Calculated properties

Compound	Space group	System	observed	Method	Remark	Result
RuAgF6	P-31c, #163	5 GPa	-	HSE06	-	net magnetic moment μ 0.4 μB per atom
Cu2CdSnSe4 (copper cadmium tin selenide)	Amm2, #38	-	Cu2CdSnSe4 (I-42m): volume = 24.26 Å³/atom (diffraction)	PBEsol	-	volume 24 Å³ per atom
H8TiP2F6	P-3m1, #164	-	-	SG4	doubtful: it includes the strain energy of another functional's geometry	E_f -1.3 eV/atom
Ni6CuAgIn4	I4/mmm	-	-	AM05	-	E_f 0.0 eV/atom
zircon-type scandium phosphate	-	+0.8% axial strain in the [100] direction	-	PBEsol	doubtful	conduction-band effective mass 3.72 m₀
NaCl-type mercury selenide	-	-	HgSe (F-43m): formation enthalpy = -59.5 kJ/mol (298 K)	LDA	-	E_f -0.1 eV/atom
ZrSn3Se8	Cm, #8	-	-	r2SCAN+D3(BJ)	-	calculated density 5.681 g/cm³; average nearest-neighbor distance ⟨dNN⟩ 2.699 angstrom; lattice constant a 25.70 angstrom; lattice parameter b 3.809 angstrom; unit-cell parameter c 6.651 angstrom; angle between the a and c axes of the conventional cell 104.4 deg
Y3Co2Sn3	C2/m, #12	-	-	MACE-MPA-0 (machine-learned potential)	-	volume 22 Å³ per atom
GeSe2	I-42d	+0.8% biaxial strain in the (001) plane	-	r2SCAN	-	hole effective mass (harmonic mean over directions) 0.515 m₀; elastic strain energy 0.163 meV atom⁻¹; mean in-plane stress σ∥ (positive = tensile) 0.117 GPa
BaCa2Hg4	Immm, #71	-	-	r2SCAN	-	N(E) within ~0.2 eV of EF 0.692 states/eV per atom
Mg5ZnSe3Te3	P3m1, #156	-	-	TPSSh	-	theoretical Eg (direct) 2.503 eV
C3H5N9	P-1, #2	ε_biax = +1% in the (001) plane	-	HSE06+D3	-	theoretical Eg (direct) 4.813 eV; elastic strain energy 0.066 meV atom⁻¹; mean in-plane stress σ∥ (positive = tensile) 0.477 GPa
MnFePtNi5	Amm2, #38	-	-	MACE-MPA-0 (machine-learned potential)	-	Voigt–Reuss–Hill shear modulus 99.10 GPa; Hill Young's modulus EH 255.7 GPa; Poisson's ratio νH in the Hill approximation 0.290; polycrystalline longitudinal sound velocity 5.683 km/s; vt (polycrystal) 3.090 km/s; Debye temperature (elastic) 448.4 K
AuAg2Sn4	C2/m, #12	-	-	PET-OMAD-S (machine-learned potential)	-	volume 23 Å³ per atom
Cr2Cu3Ge	P63/mmc	-	-	MS2	not the ground state	net magnetic moment μ 1.3 μB per atom
Cd4ZnSe5	I-4	-1.2% biaxial strain in the (001) plane	-	SCAN0	-	theoretical band gap Eg 2.4 eV
Ca4RhGa3	Pmm2	-	-	PET-MAD-S 1.6 (machine-learned potential)	-	minimum optical phonon frequency ω_min at the Γ point (imaginary modes negative) 53.68 cm⁻¹
LiTlTiF6	P312, #149	ε_biax = -1.5% in the (0001) plane	-	PBEsol	-	theoretical Eg (direct) 3.459 eV
Sb2Se3 (antimony triselenide)	R-3c, #167	-	Sb2Se3 (Pnma): volume = 26.92 Å³/atom (diffraction)	PBEsol	-	volume 29 Å³ per atom
Be8ZrTa3	Fmmm, #69	-	-	HSE06	-	volume 12 Å³ per atom
Ba2La2S5	Ima2, #46	-	-	PET-OMAD-S (machine-learned potential)	-	volume 32 Å³ per atom
LuPd4	I4/m, #87	-	-	HSE06	-	theoretical band gap Eg 0.0 eV
La3AuN3	P4/mmm, #123	+1.5% axial strain in the [100] direction	-	HSE03+SOC	-	volume 18 Å³ per atom
C2N2Te	Cmce	-	-	DSH	-	theoretical Eg (direct) 5.839 eV
SnMoS2Se2	Pm, #6	-	-	r2SCAN+rVV10	-	lattice constant a 5.811 angstrom; lattice parameter b 3.536 angstrom; unit-cell parameter c 6.663 angstrom; calculated density 5.300 g/cm³; average nearest-neighbor distance ⟨dNN⟩ 2.471 angstrom; angle between the a and c axes of the conventional cell 92.03 deg
Pb3ZrTi2O9	Pm, #6	+1.6% axial strain in the [001] direction	-	r2SCAN	-	elastic strain energy 1.359 meV atom⁻¹; uniaxial stress (+ tensile, − compressive) 2.186 GPa
CaPb2	R-3m	-	-	r2SCAN	-	C13 21.48 GPa; C33 61.66 GPa; C44 25.00 GPa; Poisson's ratio νH in the Hill approximation 0.238; polycrystalline longitudinal sound velocity 2.886 km/s; vt (polycrystal) 1.692 km/s
Ba2TlNbO6	C2/m, #12	-	-	rev-vdW-DF2	doubtful: it includes the strain energy of another functional's geometry	ΔE relative to I4/m 0.070 meV atom⁻¹
CaAgAs	P-6m2, #187	-	-	LDA	-	C13 25.32 GPa; C33 80.38 GPa; C44 21.86 GPa; Poisson's ratio νH in the Hill approximation 0.306; polycrystalline longitudinal sound velocity 4.309 km/s; vt (polycrystal) 2.276 km/s
CoNi5	P-62m, #189	-	-	RPA@PBEsol	doubtful: it includes the strain energy of another functional's geometry	E_f 0.0 eV/atom
Ca2AgAuAs2	Pmmn, #59	-	-	PBEsol	-	volume 22 Å³ per atom
CaIrGeSn	Cmc21, #36	2 GPa	-	r2SCAN	-	lattice constant a 4.207 angstrom; lattice parameter b 10.69 angstrom; unit-cell parameter c 7.152 angstrom; calculated density 8.746 g/cm³; average nearest-neighbor distance ⟨dNN⟩ 2.710 angstrom; average Ge-site bond length (10 nearest neighbors) 2.940 angstrom